Compound & Space group & expt. & Theory & Remark & Bulk modulus K [GPa] \\
\hline
In₅Au₂Sb₇ & R3m, #160 & - & MACE-MPA-0 (machine-learned potential) & - & 42 \\
GeSi6C7 & R3m & - & PET-OMAD-S (machine-learned potential) & - & 208 \\
ordered Ge₀.₅Si₀.₅O₂ & I-4, #82 & - & rigid-ion Morse (force field) & doubtful & 123 \\
zinc-blende InSb & F-43m & bulk modulus 48.1 GPa (single crystal, 0 K, ultrasonic pulses) & PW91 & - & 38 \\